Simulation summary

[GGA-PBEsol] Si2CGe [Pmn21], (100) surface, 8.1 Å film: electron affinity (EA) = 4.66 eV
[PBE+D3(BJ)] stishovite (SiO2), (001) facet, 16.2 Å slab: electron affinity (EA) = 4.25 eV [lab value: SiO2 (amorphous): electron affinity 0.9 eV (300 K, approximate)]
[HSE06@PBE] Pt1 S1 Se1, two-dimensional structure (remark: doubtful): electron affinity (EA) = 3.97 eV
[PBE+D3] B4N3P [R-3m], sheet, 2 layers: electron affinity (EA) = 3.16 eV
[r2SCAN+rVV10] Al1 Ga1 In1 N3 [Cm, no. 8], (010) facet, 14.7 Å slab: electron affinity (EA) = 3.83 eV
[r²SCAN] ordered Sc0.5Al0.5N [R-3m, no. 166], (10-10) facet, 5.3 Å slab: electron affinity (EA) = 3.64 eV
[optB88-vdW] Sb2 Sn1 Zn1 [I-42d, no. 122], (110) facet, 4.4 Å slab: electron affinity (EA) = 4.29 eV
[HSE06@PBE] cubic LaOF [F-43m, no. 216], (110) facet, 4.1 Å slab: electron affinity (EA) = 0.93 eV
[GGA-PBEsol] SiGe [Imm2], (010) surface, 5.9 Å film, hydrogen-capped: electron affinity (EA) = 3.25 eV
[PW91] wurtzite ZnO [P63mc], (10-10) surface, 11.2 Å film: electron affinity (EA) = 4.89 eV [lab value: electron affinity 4.6 eV ((10-10) face)]
[DFT-LDA] Hf3 S1 Se5 [P31m, no. 157], two-dimensional structure, N = 2 layers: electron affinity (EA) = 5.31 eV
[RPBE] Ga4PAsSb2 [Cm], (010) surface, 8.3 Å film: electron affinity (EA) = 3.69 eV
[r²SCAN] Pt1 S2 [P-3m1, no. 164], two-dimensional structure, N = 3 layers: electron affinity (EA) = 4.94 eV
[PBE0@PBE] 2H-AlP, (10-10) facet, 13.4 Å slab: electron affinity (EA) = 3.38 eV
[optB88-vdW] Mg1 S3 Zn2 [Cm, no. 8], (010) facet, 17.2 Å slab: electron affinity (EA) = 3.54 eV
[HSE] Bi1 Sb3 Se4 Te2 [Pm, no. 6], two-dimensional structure, number of layers: 1: electron affinity (EA) = 4.53 eV
[r²SCAN] InAl2P2As [P3m1], (11-20) surface, 8.0 Å film: electron affinity (EA) = 4.11 eV
[r²SCAN] sellaite (MgF2), (101) facet, 10.3 Å slab: electron affinity (EA) = 1.75 eV
[GGA-PBEsol] ordered Mg0.5Zn0.5O [R3m, no. 160], (11-20) facet, 8.2 Å slab: electron affinity (EA) = 3.81 eV
[HSE] In1 N3 Sc1 Y1 [I4mm, no. 107], (110) facet, 9.4 Å slab: electron affinity (EA) = 2.44 eV
[DFT-LDA] InGaSeTe [R3m], sheet, 1 layer (remark: doubtful): electron affinity (EA) = 4.76 eV
[rVV10] ordered InSe0.5S0.5 [R3m, no. 160], two-dimensional structure, N = 2 layers (remark: doubtful): electron affinity (EA) = 5.07 eV
[GGA-PBE] Cl3 K2 Na1 [I4/mmm, no. 139], (110) facet, 12.4 Å slab: electron affinity (EA) = 1.43 eV
[GGA-PBEsol] In1 O3 Sc1 [C2/m, no. 12], (001) facet, 13.1 Å slab: electron affinity (EA) = 3.75 eV